crystal	space group	case	functional	remark	result	experiment
Mo$_{2}$MgO$_{4}$	Fd$\bar{3}$m	-	HSE06	-	min. optical phonon freq. at Γ (imag. as negative) -719.0 cm-1	-
SrZnOTe	P63mc	+1.5% biaxial strain in the (10-10) plane, other dimensions held	PBEsol	without LO-TO splitting	highest phonon wavenumber at q = 0 (without LO–TO splitting) 560 cm-1	-
AlMo	Cmmm	-	PET-OMAD-S (machine-learned potential)	-	bulk modulus B 186 GPa	-
TiSiO$_{4}$	P6$_{3}$mc	-	GAM	without LO-TO splitting	highest phonon wavenumber at q = 0 (without LO–TO splitting) 1101 cm-1	-
SnSr$_{2}$O$_{4}$	Cmce	10 GPa	HSE06+BSE	-	RI at 589 nm (incl. excitons) 2.013	-
TiCuAl4	I4/mmm	-	HSE06	-	electronic density of states near the Fermi level (within about 0.2 eV) 0.706 states/eV per atom	-
MgS$_{2}$	Pnnm	-	HSE06	-	atomic volume 19 Å3/atom	-
cubic antiperovskite Ca$_{3}$GeO	-	8 GPa	SOGGA11	-	atomic volume 20 Å3/atom	Ca3GeO (Pm-3m) at ambient pressure: volume = 21.14 Å³/atom (diffraction)